HSE06@PBE predicts that PtPdSe3S in No. 4 (+1.5% uniaxial strain along [010]) has a calculated band gap of 0.81 eV.
PBE gives ordered Hg0.5Zn0.5Se0.5Te0.5 in No. 160 a lattice constant a of 4.377 Å, a lattice constant c of 21.74 Å, a density of 6.524 g/cm³ and a mean distance to the nearest neighbour of 2.646 Å.
PBEsol predicts that Co3Al4 in No. 8 has a lattice constant a of 8.695 Å, a lattice constant b of 2.700 Å, a lattice constant c of 7.563 Å, a density of 5.327 g/cm³, a mean distance to the nearest neighbour of 2.382 Å and a β of the conventional cell of 91.51 °.
PBE gives BaSrZrTiO6 in Pmmm (-0.8% uniaxial strain along [010]) a lattice constant a of 4.123 Å, a lattice constant b of 5.725 Å, a lattice constant c of 5.788 Å, a density of 5.592 g/cm³, a mean distance to the nearest neighbour of 2.177 Å and a shortest distance from Sr to its first shell of neighbours of 2.862 Å.
PBE gives TiTaNb2Ru4 in No. 38 a density of states within about 0.2 eV of the Fermi level of 0.952 states/eV per atom.
PBEsol gives cubic SrTiO3 in No. 221 (at 6 GPa) a lowest optical phonon at the zone centre (negative if imaginary) of 87.15 cm⁻¹, a mean electronic relative permittivity of 6.307, a long-wavelength refractive index (mean over directions) of 2.511 and a birefringence (extraordinary less ordinary index) of 0.000. Experimentally, SrTiO3 (cubic perovskite, Pm-3m) at ambient pressure has an electronic permittivity of 5.1 (single crystal, ellipsometry). Experimentally, SrTiO3 (cubic, Pm-3m) at ambient pressure has a refractive index of 2.41 (mean index). Experimentally, SrTiO3 (phase not stated) at ambient pressure has a size of the birefringence of 0.0024 (single crystal, fully 18O-substituted, approximate low-temperature maximum, under 1.40 kV/cm along [110], rotating analyzer).
PBE+D3(BJ) gives PbIn4Te7 in No. 164 (on the lattice of PbBi4Te7) a density of states within about 0.4 eV of the Fermi level of 0.321 states/eV per atom.
AM05 gives ordered MgGe0.5Si0.5O3 in No. 9 (remark: doubtful: it includes the strain energy of another functional's geometry) an energy of formation of -2.42 eV per atom.
optB88-vdW predicts that Pb2ZnF6 in No. 139 (at 2.5 GPa) has a hole mass (harmonic mean over directions) of 1.201 m_e.
LDA gives TaNbRu6 in P4/mmm a lattice constant a of 3.822 Å, a lattice constant c of 7.643 Å, a density of 13.09 g/cm³, a mean distance to the nearest neighbour of 2.702 Å, a shortest distance from Nb to its first shell of neighbours of 2.702 Å and a longest distance from Nb to its first shell of neighbours of 2.702 Å.
PBE predicts that α-GaPO4 in No. 152 (-2% biaxial strain in the (0001) plane) has a calculated smallest direct gap of 4.572 eV. In experiments on unstrained GaPO4 (P3121), the band gap is 7.1 eV.
r2SCAN predicts that Mn2NiPd in No. 47 (on the lattice of Mn2PtPd) has a density of states within about 0.4 eV of the Fermi level of 0.414 states/eV per atom and a largest spin moment on one atom of 4.091 μB.
GLLB-SC predicts that ordered BaHf0.5Zr0.5O3 in No. 123 (at 3 GPa) (remark: doubtful) has a hole mass (harmonic mean over directions) of 1.325 m_e.
r2SCAN predicts that CoAgSnSb in No. 31 has a net moment of 0.26 μB per atom.
PET-OMat-S (machine-learned potential) predicts that Ni4Al3Sn in No. 229 has a longitudinal speed of sound in a polycrystal of 5.704 km/s, a transverse speed of sound in a polycrystal of 2.886 km/s and an elastic Debye temperature of 409.8 K.
LDA predicts that Cs2SnCdCl6 in No. 123 has a bulk modulus of 34 GPa.
PBE0@PBE gives KTaO3 in No. 221 a calculated band gap of 4.62 eV. In the lab, it shows a band gap of 3.5 eV (n-type).
MEAM (force field) predicts that Fe3CoNi8 in No. 47 (-2.4% biaxial strain in the (001) plane) has a volume of 11.0 Å³ per atom.
LDA predicts that ordered MoS0.5SeTe0.5 in No. 6 has a calculated band gap of 0.59 eV.
PBE gives NiCr2O4 in No. 74 a net moment of 0.28 μB per atom. Experiment gives NiCr2O4 (spinel, Fd-3m) a saturation moment per atom of 0.0457 μB.
r2SCAN gives CaMg2N2 in P-3m1 a mean electron mass of 0.24 electron masses.
r2SCAN+rVV10 predicts that PdTaNbSe6 in No. 8 (+0.75% biaxial strain in the (001) plane) has a density of states within about 0.2 eV of the Fermi level of 0.147 states/eV per atom, an energy relative to the unstrained cell of 0.843 meV/atom and a mean in-plane stress, positive in tension of 0.759 GPa.
LDA predicts that BC2N in P2221 (-1% uniaxial strain along [001]) has a volume of 5.7 Å³ per atom.
LDA gives Fe2Co2Pd in I4mm (+1.5% biaxial strain in the (100) plane) a lattice constant c of 15.79 Å, a density of 9.694 g/cm³, a mean distance to the nearest neighbour of 2.426 Å, a shortest distance from Co to its first shell of neighbours of 2.349 Å, a longest distance from Co to its first shell of neighbours of 2.805 Å and a strain normal to the (100) plane of -1.470 %.